Calculated properties

ordered CdSe0.8Te0.2 (#87)
functional: r2SCAN
heat of formation: -0.59 eV atom⁻¹

BaCu3O4 (Cmmm)
functional: r2SCAN
cell volume per atom: 14.9 Å3/atom
experiment: volume 14.97 Å³/atom (diffraction)

SiTe (Cmc21), -3% biaxial strain in the (010) plane, other dimensions held
functional: rVV10
strain energy: 18.30 meV per atom
mean in-plane normal stress in the tension-positive convention: -3.485 GPa

ZnPtH6 (R-3)
functional: LDA
density of states N(E) averaged over approximately E_F ± 0.2 eV: 0.052 states/eV per atom

CdZn2SeTe2 (#3), +1.2% uniaxial deformation along [010]
functional: HSE06
wavenumber of the lowest-lying optical phonon at the Brillouin zone centre (negative if imaginary): 31.18 1/cm

TiNb2Co (Imm2)
functional: PBEsol
Hill-averaged Poisson ratio: 0.408
polycrystalline longitudinal elastic wave velocity v_l: 5.224 km s⁻¹
transverse wave speed c_T in a polycrystalline solid: 2.056 km s⁻¹
Θ_D (elastic): 280.1 K

Cu2ZnSiS2Te2 (C2)
functional: r²SCAN+D4+SOC
heat of formation: -0.43 eV atom⁻¹

TeSe3O12 (#3), under +1.5% shear between [001] and [010]
functional: RS-DDH+SOC
calculated E_g^dir: 3.370 eV

Pb2Sb2O4IBr (Pm)
functional: PBEsol
⟨ε_∞⟩: 5.845
zero-frequency electronic refractive index (directional average): 2.418

Al5Sn (#65)
functional: PBEsol
density of states N(E) averaged over approximately E_F ± 0.2 eV: 0.411 states/eV per atom

Rb3TeF (#221)
functional: HSE06
calculated E_g^dir: 2.972 eV

In2Al3As4Bi (R3m)
functional: PBEsol
Hill shear modulus: 27.61 GPa
E_VRH: 71.41 GPa
elastic stiffness coefficient c11: 98.71 GPa
elastic stiffness coefficient c12: 40.89 GPa
elastic stiffness coefficient c13: 32.19 GPa
elastic stiffness coefficient c33: 110.0 GPa